Simulation summary

Formula, Symmetry, System, experiment, Functional, Remark, Result
rock salt indium nitride, Fm3̄m, -, -, GGA-PBEsol, -, polycrystalline shear modulus in the Voigt-Reuss-Hill approximation 104.6 GPa; E_Hill 262.7 GPa; elastic stiffness coefficient c11 286.8 GPa; elastic stiffness coefficient c12 124.9 GPa; elastic stiffness coefficient c44 124.2 GPa; Poisson's ratio (Voigt–Reuss–Hill average) 0.255
ordered In₀.₅Al₀.₅P, P3m1, -, "In0.5Al0.5P (alloy, F-43m): smallest direct gap 2.69 eV (film, 5 K)", GGA-PBEsol, -, calculated E_g^dir 1.554 eV
Ru2Ir, P-3m1, -, -, GGA-PBEsol, -, density of states within about 0.2 eV of the Fermi energy 0.893 states/eV per atom; mean Fermi speed 5.968 10⁵ m/s; polycrystalline shear modulus in the Voigt-Reuss-Hill approximation 236.5 GPa; E_Hill 582.2 GPa; elastic stiffness coefficient c11 715.2 GPa; elastic stiffness coefficient c12 204.8 GPa
Cd₂ZnS₃ (cadmium zinc sulfide), Imm2, -, -, Stillinger-Weber (force field), -, volume 23.0 Å³/atom
zinc blende ZnS, F4̄3m, -, volume 19.09 Å³/atom (diffraction), PBE+D3(BJ), -, volume 19.9 Å³/atom
rutile magnesium fluoride, P4₂/mnm, +2% axial strain in the [001] direction, unstrained MgF2 (P42/mnm): band gap 12.4 eV (reflectance), GW (G₀W₀@LDA), -, calculated E_g^dir 11.57 eV
Si₂As₂O, Cmc2₁, -, -, GGA-PBEsol, -, enthalpy of formation -0.69 eV per atom
Li₂CGe, P6₃/mmc, -, -, GGA-PBEsol, without LO-TO splitting, highest-frequency Γ mode without LO–TO splitting 603 cm^-1
ordered HfTa₀.₅Nb₀.₅C₂, P4/mmm, -, -, GGA-PBE, -, density of states within about 0.2 eV of the Fermi energy 0.286 states/eV per atom
CsCl-type MgRh, Pm-3m, -, -, r²SCAN, -, electrical resistivity at 300 K 4.3 μΩ-cm
CaCN2, R-3m, -, -, GGA-PBEsol, -, elastic stiffness coefficient c13 56.79 GPa; elastic stiffness coefficient c33 212.6 GPa; elastic stiffness coefficient c44 6.67 GPa; Poisson's ratio (Voigt–Reuss–Hill average) 0.380
AgTiS₂ (silver titanium sulfide), P3̄m1, -, -, GGA-PBEsol, -, ρ_0λ within the basal plane 10.59 10⁻¹⁶ Ω m²; c-axis resistivity–mean free path product 42.84 10⁻¹⁶ Ω m²
lead titanate, P4mm, -, -, GGA-PBE, doubtful: it relaxed to a cell whose proportions differ from the given one's by over 8%, calculated E_g^dir 2.884 eV
boron nitride, F4̄3m, under biaxial strain of -2% in the (111) plane, "unstrained BN (zinc blende, F-43m): band gap 6.2 eV (soft x-ray emission spectroscopy)", GLLB-SC, -, calculated energy gap 6.54 eV
Ti-Cd compound Ti₂Cd, I4/mmm, under biaxial strain of +0.8% in the (001) plane, -, GGA-PBEsol, -, frequency of the lowest Γ-point optical mode (negative values denote imaginary frequencies) 109.3 cm^-1; phonon-limited basal-plane resistivity at 300 K 40.32 μΩ-cm; phonon-limited electrical resistivity ρ_c at 300 K 39.32 μΩ-cm; λ 0.450; 300 K electron mean free path 6.186 nm
ZrWC2, P-6m2, -, -, PET-OMat-S (machine-learned potential), -, incompressibility 267 GPa
rock-salt TaC, Fm-3m, -, -, GGA-PBE, without LO-TO splitting, highest-frequency Γ mode without LO–TO splitting 539 cm^-1
diyttrium carbide, R3̄m, under biaxial strain of -3% in the (0001) plane, "unstrained Y2C (R-3m): resistivity 446 μΩ cm (293 K), resistivity 217 μΩ cm (polycrystal, 300 K)", GGA-PBEsol, -, phonon-limited basal-plane resistivity at 300 K 30.39 μΩ-cm; phonon-limited electrical resistivity ρ_c at 300 K 74.55 μΩ-cm; λ 0.303; 300 K electron mean free path 5.227 nm
B1 sodium fluoride, -, P = 3 GPa, "NaF (Fm-3m) at ambient pressure: a = 4.634 Å (powder, X-ray diffraction), density 2.79 g/cm³ (293 K)", GGA-PBEsol, -, lattice constant a 4.547 Å; theoretical density 2.967 g cm⁻³; mean nearest-neighbor separation 2.273 Å; shortest center-to-vertex distance in the Na coordination polyhedron 2.273 Å; longest Na–neighbour distance in the first coordination sphere 2.273 Å; ΔV/V_0 -5.191 %
ordered In₀.₂₅Ga₀.₂₅Al₀.₅N, P4̄2m, -, -, GGA-PBEsol, -, lattice constant a 4.562 Å; c-axis lattice parameter 4.546 Å; theoretical density 5.170 g cm⁻³; mean nearest-neighbor separation 1.945 Å
w-boron arsenide, -, -, -, PBEsol on HSE06 bands + SOC, -, directionally averaged electron mobility at 300 K 550.4 cm2/V·s; electron mobility perpendicular to the c axis at 300 K 736.4 cm2/V·s; electron mobility along the c axis at 300 K 178.4 cm2/V·s; mobility of holes in the c direction at 300 K 3204 cm2/V·s
W-Ta compound W₂Ta, P3̄m1, -, -, r²SCAN, without LO-TO splitting, highest-frequency Γ mode without LO–TO splitting 193 cm^-1
hexagonal close-packed silver, -, +3% axial strain in the [11̄00] direction, -, CHGNet 0.3.0 (machine-learned potential), -, frequency of the lowest Γ-point optical mode (negative values denote imaginary frequencies) 48.08 cm^-1
TaIrRh2, P4/mmm, -, -, GGA-PBEsol, -, elastic stiffness coefficient c13 216.4 GPa; elastic stiffness coefficient c33 502.6 GPa; elastic stiffness coefficient c44 228.4 GPa; Poisson's ratio (Voigt–Reuss–Hill average) 0.252; aggregate compressional wave velocity V_P 5.814 km/s; v_t (polycrystal) 3.349 km/s
Heusler LiPd2Ge, Fm-3m, -, -, AM05, -, volume 13.5 Å³/atom
Y-Au-Sn compound YAu₂Sn, Fm3̄m, -, -, GGA-PBEsol, without LO-TO splitting, highest-frequency Γ mode without LO–TO splitting 146 cm^-1
BaAlGeH, P3m1, -, -, GGA-PBEsol, -, calculated E_g^dir 1.178 eV
wurtzite BP, P63mc, at 8 GPa, "BP (F-43m): smallest direct gap 4.25 eV (film, photo- and electroreflectance)", B3LYP, -, calculated E_g^dir 4.306 eV
LaRh2Si2, I4/mmm, -, -, PET-OMAD-S (machine-learned potential), -, volume 17.1 Å³/atom
Li₈Te₃O, Pm3̄m, -, -, PBE0@PBE, -, calculated energy gap 2.91 eV
PdAsS, P2₁3, -, -, PET-OMAD-S (machine-learned potential), -, aggregate compressional wave velocity V_P 4.936 km/s; v_t (polycrystal) 2.480 km/s; θ_D from the mean sound velocity 319.6 K
sphalerite zinc telluride, -, -, band gap 2.2 eV (sphalerite), GW (G₀W₀@PBE), -, calculated E_g^dir 2.280 eV